DFT results

Compound & Space group & System & Theory & Remark & Volume [Å³/atom] & expt. \\
\hline
cubic iridium monosilicide & #216 & under 12 GPa pressure & PBE & - & 17.9 & IrSi (Pnma) at ambient pressure: volume 13.99 Å³/atom (diffraction) \\
monoclinic CdSeTe2Zn2 & #8 & (010) biaxial strain, ε = +2.4% & Stillinger-Weber (force field) & - & 28.8 & - \\
CuSn2ZnO4 & P4mm & at 0.5 GPa & PBE+D3(BJ) & - & 14.3 & - \\
TaW3S8 & Pmm2 & at 8 GPa & PBE+D3(BJ) & - & 16.0 & - \\
gamma-magnesium hydride & #60 & (001) biaxial strain, ε = +2% & SevenNet-l3i5 (machine-learned potential) & - & 10.3 & unstrained MgH2 (P42/mnm): volume 10.27 Å³/atom (diffraction) \\
zinc-blende tin carbide & - & under 8 GPa pressure & PET-OMat-S (machine-learned potential) & - & 15.5 & - \\
cubic lanthanum gallate & - & - & MACE-MPA-0+D3(BJ) (machine-learned potential) & - & 11.8 & LaGaO3 (Pnma): volume 11.74 Å³/atom (diffraction) \\
rhombohedral GeSe & R3m & - & PBEsol & - & 21.7 & GeSe (Pnma): volume 22.91 Å³/atom (diffraction) \\
monoclinic potassium lanthanum palladium oxide KLaPdO3 & #12 & (010) biaxial strain, ε = -1.6% & SevenNet-l3i5 (machine-learned potential) & - & 16.2 & unstrained KLaPdO3 (C2/m): volume 15.97 Å³/atom (294 K, diffraction) \\
HfPtSi & F-43m & - & LDA & - & 18.0 & HfPtSi (Pnma): volume 15.91 Å³/atom (diffraction) \\
orthorhombic SnCP2H5I3 & #38 & - & PET-OMAD-S (machine-learned potential) & doubtful: it relaxed to a cell whose proportions differ from the given one's by over 8% & 22.7 & - \\
rock-salt tin monosulfide & #225 & - & LDA & - & 23.1 & volume 24.39 Å³/atom (diffraction) \\
trigonal CNTi2 & #156 & -2.4% uniaxial strain parallel to [0001] & PBE & - & 9.8 & - \\
tetragonal O6TeW & #123 & under 3 GPa pressure & PET-MAD-S 1.6 (machine-learned potential) & - & 13.4 & - \\
LiCu2 & I4/mmm & - & vdW-DF-C09 & - & 11.7 & - \\
rutile VO2 & P42/mnm & +0.75% biaxial strain in the (110) plane & PBEsol & - & 9.8 & unstrained VO2 (P42/mnm): volume 9.77 Å³/atom (diffraction) \\